At the DFT-PBEsol level, cubic Co7Ru (space group Im-3m, no. 229) shows a mean atomic volume of 11.2 Å³ per atom.

At the DFT-PBE level, trigonal VWCO (space group P3m1, no. 156) shows a formation energy of -0.52 eV per atom.

According to PET-OMat-S (machine-learned potential), SiGe2N4 (space group P21/m) (+1% biaxial strain in the (010) plane) has a mean atomic volume of 12.2 Å³ per atom.

At the PET-MAD-S 1.6 (machine-learned potential) level, PtBiSb (space group R3) (-0.5% biaxial strain in the (0001) plane) shows a strain energy per atom of 0.619 meV per atom and an average in-plane stress (tensile positive) of -0.811 GPa.

At the HSE06@PBE level, wurtzite boron monophosphide (at 10 GPa) shows a calculated VBM–CBM gap of 1.32 eV. Measurements on BP (F-43m) at ambient pressure find a band gap of 2.0 eV (300 K).

At the DFT-PBE level, trigonal RuNiCu (space group P3m1, no. 156) (in the unit cell of CoNiCu) shows a N(E) within ~0.2 eV of EF of 1.074 states/eV per atom and a Fermi-surface average of vF of 3.193 10⁵ m/s.

According to DFT-PBE, monoclinic ordered Zr0.5Ti0.5I4 (space group C2, no. 5) has a calculated smallest valence-to-conduction band gap at the same k-point of 1.046 eV.

According to DFT-r2SCAN, trigonal ZrRe2O8 (space group P-3m1, no. 164) (remark: doubtful: it includes the strain energy of another functional's geometry) has a formation energy of -2.04 eV per atom.

According to r2SCAN+D3(BJ), rhombohedral InGaSeTe (space group R3m, no. 160) has a hole effective mass (harmonic mean over directions) of 0.216 mₑ.

At the DFT-PBE level, cubic HfSc3N4 (space group Pm-3m, no. 221) shows a lowest zone-center optical phonon frequency (negative if imaginary) of 192.6 cm-1.

At the DFT-r2SCAN level, orthorhombic CsNiInF6 (space group Imma, no. 74) shows a total magnetic moment per atom of 0.00 μB/atom.

At the SevenNet-0 (machine-learned potential) level, Rb2Ba3Sr3 (space group R3m) shows an arithmetic mean of the Voigt and Reuss shear moduli of 5.46 GPa, a modulus of elasticity (Hill average) of 14.77 GPa, a C11 of 30.63 GPa, a C12 of 13.55 GPa, a C13 of 8.40 GPa and a C33 of 29.98 GPa.

According to DFT-PBEsol, monoclinic ordered AlP0.25As0.75 (space group Cm, no. 8) (under biaxial strain of -0.75% in the (001) plane) has an average electron effective mass of 0.36 mₑ.

At the DFT-PBE level, LaSnAlTiO6 (space group F-43m) (remark: doubtful) shows a hole effective mass (harmonic mean over directions) of 0.882 mₑ.

According to DFT-HSE06, monoclinic MoSn2S6 (space group C2/m, no. 12) (under biaxial strain of -1.2% in the (001) plane) has a highest spin moment of any atom of 1.708 μ_B.

At the PBE+U level, Ti2V6AgO13 (space group P1) shows a mean atomic volume of 11.7 Å³ per atom.

At the DFT (LDA) level, monoclinic AgZn2GaO4 (space group P2/m, no. 10) (at 6 GPa) shows a calculated smallest valence-to-conduction band gap at the same k-point of 1.027 eV.

According to optB88-vdW, trigonal TaW2MoN4 (space group P-3m1, no. 164) (under biaxial strain of -0.8% in the (0001) plane) has a N(E) within ~0.2 eV of EF of 0.422 states/eV per atom.

According to DFT-PBEsol, cubic Be2Ge (space group Fm-3m, no. 225) (under biaxial strain of +2.25% in the (110) plane) has a N(E) within ~0.2 eV of EF of 0.101 states/eV per atom, a strain energy per atom of 8.297 meV per atom and an average in-plane stress (tensile positive) of 4.647 GPa.

At the MACE-MPA-0 (machine-learned potential) level, tetragonal Li2ZnSnS4 (space group I-4, no. 82) (remark: without LO-TO splitting) shows a highest phonon wavenumber at q = 0 (without LO–TO splitting) of 359 cm-1.

At the DFT-PBE level, CuAu-type Ga0.5In0.5P shows a mean atomic volume of 23.7 Å³ per atom.

According to GFN1-xTB (tight binding), NbMoS2Se2 (space group P-6m2) (+3% biaxial strain in the (0001) plane) has a mean atomic volume of 18.6 Å³ per atom.

At the DFT-r2SCAN level, tetragonal Mg2ZrTiO6 (space group I4mm, no. 107) (remark: doubtful) shows a hole effective mass (harmonic mean over directions) of 1.480 mₑ.

At the rev-vdW-DF2 level, hexagonal Al2PBr (space group P-6m2, no. 187) shows a mean atomic volume of 25.5 Å³ per atom.